DFT results

SevenNet-l3i5+D3(BJ) (machine-learned potential) gives Ga3AlPAs3 [#8] (+0.8% biaxial strain parallel to (010)) a strain energy per atom of 1.134 meV atom⁻¹ and a mean in-plane stress σ∥ (positive = tensile) of 1.026 GPa.

DFT-PBEsol gives a sheet of SnGeSSe (remark: doubtful) a VBM depth below vacuum of 4.73 eV.

DFT-PBEsol predicts that MoCr3 [#65] (+3% [010] uniaxial strain) has an average DOS within approximately ±0.2 eV of the Fermi level of 0.789 states/eV per atom, an average Fermi velocity of 4.602 10⁵ m/s, a strain energy per atom of 10.84 meV atom⁻¹ and a σ (uniaxial, tension positive) of 9.220 GPa.

DFT-PBE gives TiTa [#59] a volume per atom of 17.9 Å^3/atom.

MACE-MPA-0 (machine-learned potential) gives TiAuCu2 [#123] (-3% biaxial strain parallel to (001), zero out-of-plane strain) a strain energy per atom of 25.73 meV atom⁻¹ and a mean in-plane stress σ∥ (positive = tensile) of -10.27 GPa.

DFT-PBE predicts that willemite-II trisilicon tetranitride (+2.4% [001] uniaxial strain) has a ρ_calc of 3.387 g/cm³, a mean NN distance of 1.757 angstrom, a minimum distance from Si to its nearest neighbors of 1.756 angstrom, a longest Si bond length in the first coordination shell of 1.762 angstrom and an average strain perpendicular to the loading direction of -0.822 %. Experiment gives unstrained Si3N4 (hexagonal) a density of 3.2 g/cm³ (293 K).

DFT (LDA) gives Zr2GeSiO8 [#115] a volume per atom of 24.1 Å^3/atom.

WC gives monoclinic silver(I) carbonate (-1.6% [010] uniaxial strain) an electron band mass of 0.80 m₀.

DFT-PBE predicts that an atomically thin sheet of SbPbPCl has a mean NN distance of 2.718 angstrom, a distance between the outermost atomic planes of 6.065 angstrom, a lattice parameter a of 3.809 angstrom and an average Sb-site bond length (6 nearest neighbors) of 2.791 angstrom.

DFT (r2SCAN) gives CdGa2S4 [Fd-3m] a volume per atom of 20.2 Å^3/atom. As measured, CdGa2S4 (I-4) has a volume of 22.37 Å³/atom (diffraction).

DFT-PBE gives ordered Sn0.1Si0.9 [#119] (remark: doubtful: the gap is so narrow that the bands may be inverted) an electron band mass of 0.29 m₀.

DFT (r2SCAN) predicts that MgCNi3 [Pm-3m] (at 3 GPa) has an average DOS within approximately ±0.2 eV of the Fermi level of 0.834 states/eV per atom.

PET-OMat-S (machine-learned potential) gives Mo6RuNi [#200] an isotropic shear modulus μ (Hill approximation) of 92.86 GPa, a Hill Young's modulus EH of 248.1 GPa, an elastic constant C11 of 399.7 GPa, an elastic constant C12 of 177.7 GPa and an elastic constant C44 of 82.41 GPa.

DFT (r2SCAN) gives Pb2HfTaO6 [#123] a calculated energy band gap of 0.00 eV.

vdW-DF-C09 gives Sr2ZrHfO6 [Pmm2] (remark: doubtful: it includes the strain energy of another functional's geometry) a formation energy from the elements of -3.65 eV per atom.

DFT-PBE gives LiFe6Ge4 [R-3m] a maximum local spin moment of 2.020 μ_B.

SevenNet-0 (machine-learned potential) predicts that Pd6GeSi2 [P-6] has an isotropic shear modulus μ (Hill approximation) of 25.14 GPa, a Hill Young's modulus EH of 71.56 GPa, an elastic constant C11 of 196.3 GPa, an elastic constant C12 of 147.5 GPa, an elastic constant C13 of 140.8 GPa and an elastic constant C33 of 161.7 GPa.

DFT (LDA) predicts that Sn3Ge2Si [#156] has a formation energy from the elements of 0.12 eV per atom.

PBE+U predicts that a sheet of ZrMo2O8 has an electron affinity χ of 5.33 eV.

DFT-PBEsol predicts that InSc2AlN4 [#115] (+1.5% biaxial strain parallel to (001), zero out-of-plane strain) has a strain energy per atom of 5.880 meV atom⁻¹ and a mean in-plane stress σ∥ (positive = tensile) of 4.744 GPa.

HSEsol predicts that ordered Hf0.5Ti0.5O2 [#119] has a calculated direct band gap of 4.037 eV.

DFT-PBE gives Ti8NiCu3 [#123] a volume per atom of 15.3 Å^3/atom.

DFT (r2SCAN) gives CoNi4Si10 [Immm] an average DOS within approximately ±0.4 eV of the Fermi level of 0.208 states/eV per atom.

PBE+U predicts that Gd3Zn6Ga2 [#107] has a lattice parameter a of 9.516 angstrom and a cell length c of 9.458 angstrom.

DFT-PBEsol gives an atomically thin sheet of WTeSe (remark: doubtful) an electron affinity χ of 4.71 eV.

GFN1-xTB (tight binding) predicts that Ge5Si7 [#156] (-1.5% biaxial strain parallel to (10-10)) has a volume per atom of 22.5 Å^3/atom.

DFT-PBEsol predicts that TaW3C2 [P63/mmc] has a calculated energy band gap of 0.00 eV.

PBE+D3(BJ) gives Sb4SSe3I4 [#6] a volume per atom of 30.2 Å^3/atom.

DFT-PBE predicts that ZrAl3 (zirconium trialuminide) [#139] (same cell size and shape as TiAl3) has a softest optical mode frequency at q = 0 (negative if unstable) of 160.0 cm⁻¹.

DFT (LDA) predicts that Ag2TaNbO6 [#38] has a formation energy from the elements of -2.09 eV per atom.

PBE+U predicts that K2NaCr3F12 [#166] has a volume per atom of 16.1 Å^3/atom.

PBE0 gives LaScSi2O7 [#5] (pressurized to 12 GPa) a calculated direct band gap of 7.830 eV.